[DFT-HSE06] wurtzite GaAs (P63mc), +3.6% shear strain between [0001] and [1-100]: computed Eg^dir = 1.268 eV, median ħω of optical transitions = 4.731 eV, energy difference ΔE with respect to the unstrained lattice = 3.606 meV per atom, shear stress component = 1.401 GPa; vs lab value: unstrained GaAs (sphalerite, F-43m): band gap = 1.43 eV (at Γ)
[r2SCAN+D3(BJ)] C10H3Br2Cl2IN2 (P1), at 2 GPa: V/N = 14.5 Å³ per atom; vs lab value: C10H3Br2Cl2IN2 (P1) at ambient pressure: volume = 16.71 Å³/atom (110 K, diffraction)
[DFT-PBEsol] FeRh4In5 (P4/mmm), on the lattice of FeCo4In5: density of electronic states g(E) within roughly 0.2 eV on either side of the Fermi level = 0.491 states/eV per atom, largest atomic spin magnetic moment = 0.153 Bohr magnetons
[TM] CrPd3 (I4/mmm), at 2.5 GPa: density of electronic states g(E) within roughly 0.2 eV on either side of the Fermi level = 1.214 states/eV per atom, spin polarization P close to the Fermi level = 50.85 %, largest atomic spin magnetic moment = 2.958 Bohr magnetons